Computed values

- TlGaSe2 (space group R-3m), no spin: PBE mass per unit volume 7.14 g/cc, E<sub>coh</sub> per atom 2.89 eV per atom, density of states at the Fermi energy 0.08 per eV per atom [lab value: TlGaSe2 (C2/c): density 6.34 g/cm³ (single crystal, 293 K)]
- La<sub>2</sub>U<sub>2</sub>O<sub>9</sub> (space group P-3m1): r2SCAN shear modulus G 52.3 GPa, modulus of elasticity 142 GPa
- ScOCl (space group R-3m): HSE06 calculated bandgap energy 5.13 eV
- Hg<sub>2</sub>As<sub>3</sub>I (space group C2/c): r2SCAN+rVV10 atomic volume 26.7 Å^3/atom
- Li<sub>3</sub>Ag<sub>3</sub>Sb<sub>2</sub>S<sub>6</sub> (space group P1): r2SCAN+rVV10 ΔH<sub>f</sub> -0.63 eV per atom
- K<sub>2</sub>Cd(N<sub>3</sub>)<sub>4</sub> (space group I-42m): r2SCAN calculated bandgap energy 4.13 eV
- TbCuO<sub>2</sub> (space group P6<sub>3</sub>/mmc): r2SCAN mass per unit volume 6.80 g/cc, energy relative to competing phases 21 meV per atom
- Sr<sub>2</sub>Cu<sub>3</sub>Fe<sub>3</sub>O<sub>8</sub> (space group P-3): r2SCAN mass per unit volume 4.22 g/cc, energy relative to competing phases 169 meV per atom, E<sub>coh</sub> per atom 4.83 eV per atom
- Hf<sub>3</sub>Si (space group Pm-3m): PBE atomic volume 19.5 Å^3/atom
- CsTlCl<sub>3</sub> (space group Fm-3m): r2SCAN bulk modulus B 20 GPa
- Li2GeAs (space group R-3m): r2SCAN mass per unit volume 3.60 g/cc, E<sub>coh</sub> per atom 3.01 eV per atom, density of states at the Fermi energy 0.05 per eV per atom
- FeCl<sub>2</sub> (space group C2/m): PBEsol+U (remark: relaxed again into space group R-3m) ε<sub>∞</sub> 3.41, lowest zone-center optical phonon frequency 139 1/cm
- SrAl<sub>2</sub>Te<sub>4</sub> (space group I422): PBE ΔH<sub>f</sub> -0.84 eV per atom
- Pt<sub>2</sub>TeCl<sub>4</sub> (space group Pm): rev-vdW-DF2 atomic volume 25.2 Å^3/atom
- Cs2HfF6 (space group P63mc): r2SCAN atomic volume 20.5 Å^3/atom [lab value: Cs2HfF6 (P-3m1): volume 19.65 Å³/atom (diffraction)]
- K<sub>2</sub>Sr<sub>2</sub>Mo<sub>3</sub>O<sub>12</sub> (space group P1), non-spin-polarized: r2SCAN atomic volume 18.8 Å^3/atom
- Ba2MnSnO6 (space group R-3m): r2SCAN atomic volume 13.8 Å^3/atom
- K<sub>2</sub>CS<sub>3</sub> (space group C2/m): r2SCAN atomic volume 26.9 Å^3/atom
- AlGeSe (space group R-3m): r2SCAN with spin-orbit coupling VBM spin splitting (r2SCAN) 0.000 meV, valence-band-edge Rashba constant calculated with r²SCAN 0.00 eV Å, spin splitting at the bottom of the conduction band with the r2SCAN meta-GGA 0.000 meV, α<sub>R</sub> (CBM, r2SCAN) 0.00 eV Å, valley splitting at the valence band maximum (r2SCAN) 0.000 meV
- LaAuO<sub>3</sub> (space group Ama2): r2SCAN calculated bandgap energy 2.23 eV
- stannite-type Cu<sub>2</sub>MgSnSe<sub>4</sub>: HSEsol atomic volume 23.5 Å^3/atom
- fluorite-type CoSi<sub>2</sub>: PBE mass per unit volume 4.97 g/cc, energy relative to competing phases -65 meV per atom, E<sub>coh</sub> per atom 5.18 eV per atom, density of states at the Fermi energy 0.35 per eV per atom [lab value: density 4.9 g/cm³ (cubic, 298 K), cohesive energy 341.1 kcal/mol (latent heat of sublimation)]
- Ru2TiSi (space group Fm-3m): r2SCAN atomic volume 13.2 Å^3/atom
- Mn<sub>5</sub>Fe<sub>2</sub>S<sub>8</sub> (space group P-42m): HSE06 E<sub>g</sub> (HSE06) 1.28 eV